triclinic Ag₆Mo₁₀O₃₃ (P-1) | r2SCAN+rVV10 | formation energy from the elements: -1.76 eV per atom
Magnéli phase tetravanadium heptoxide, structure from r2SCAN with a Hubbard U correction | PBE0 | theoretical Eg: 2.33 eV; vs lab value: band gap = 0.15 eV
tetragonal Tl₂TeBr₆ (P4/mnc), lattice parameters and atomic positions from r2SCAN+rVV10 | TASK | theoretical minimum direct band gap: 2.92 eV; vs lab value: optical gap = 2.06 eV (optical)
chalcopyrite AgAlSe2 (I-42d) | optB88-vdW | average volume per atom: 25.1 Å³/atom; vs lab value: volume = 23.83 Å³/atom (diffraction)